Relaxed structures from a DFT study of cubic SrTiO3 (Pm-3m) with Mo on 6.25% of the Ti sites (1.0×10²¹ cm⁻³); periodic array of neutral dopants, at the undoped r2SCAN lattice

They can include metastable forms, forms that only their symmetry keeps from distorting, and reference structures, such as a clean host or a free molecule. Many lattices were held, and may come from another functional.

A doped cell (1 Mo, 48 O, 16 Sr and 15 Ti atoms, net moment 2 μB), relaxed in r2SCAN on the undoped crystal's lattice:
80
Lattice="0 7.8133 7.8133 7.8133 0 7.8133 7.8133 7.8133 0" pbc="T T T"
Mo 1.953 1.953 1.953
O 3.907 5.85 1.953
Ti 5.86 5.86 1.953
O 7.813 5.869 1.953
Sr 3.931 3.922 3.922
O 1.953 5.854 3.906
O 5.86 5.86 3.911
O 9.767 5.866 3.906
Sr 7.789 7.798 3.922
O 9.767 9.767 3.91
O 3.907 1.953 5.85
Ti 5.86 1.953 5.86
O 7.813 1.953 5.869
O 1.953 3.906 5.854
O 5.86 3.911 5.86
O 9.767 3.906 5.866
O 0 5.86 5.86
Ti 1.953 5.86 5.86
O 3.906 5.86 5.86
Ti 5.86 5.86 5.86
O 7.814 5.86 5.86
Ti 9.767 5.86 5.86
O 11.72 5.86 5.86
O 1.953 7.814 5.866
O 5.86 7.809 5.86
O 9.767 7.814 5.854
O 3.907 9.767 5.869
Ti 5.86 9.767 5.86
O 7.813 9.767 5.851
Ti 9.767 9.767 5.879
Sr 7.789 3.922 7.798
O 1.953 5.866 7.814
O 5.86 5.86 7.809
O 9.767 5.854 7.814
Sr 3.931 7.798 7.798
Sr 7.808 7.818 7.818
Sr 11.726 7.818 7.818
O 5.878 9.767 7.808
O 9.767 9.767 7.811
O 13.656 9.767 7.808
Sr 7.808 11.715 7.818
Sr 11.726 11.715 7.818
O 9.767 3.91 9.767
O 3.907 5.869 9.767
Ti 5.86 5.86 9.767
O 7.813 5.851 9.767
Ti 9.767 5.879 9.767
O 5.878 7.808 9.767
O 9.767 7.811 9.767
O 13.656 7.808 9.767
O 3.953 9.767 9.767
Ti 5.862 9.767 9.767
O 7.828 9.767 9.767
Ti 9.767 9.767 9.767
O 11.705 9.767 9.767
Ti 13.671 9.767 9.767
O 15.581 9.767 9.767
O 5.878 11.726 9.767
O 9.767 11.723 9.767
O 13.656 11.726 9.767
Ti 9.767 13.654 9.767
O 9.767 15.623 9.767
Sr 7.808 7.818 11.715
Sr 11.726 7.818 11.715
O 5.878 9.767 11.726
O 9.767 9.767 11.723
O 13.656 9.767 11.726
Sr 7.808 11.715 11.715
Sr 11.726 11.715 11.715
Sr 15.603 11.735 11.735
O 13.673 13.673 11.724
Sr 11.744 15.611 11.735
Ti 9.767 9.767 13.654
O 13.673 11.724 13.673
Ti 13.673 13.673 13.673
O 13.673 15.623 13.673
O 9.767 9.767 15.623
Sr 11.744 11.735 15.611
O 13.673 13.673 15.623
Sr 15.603 15.611 15.611
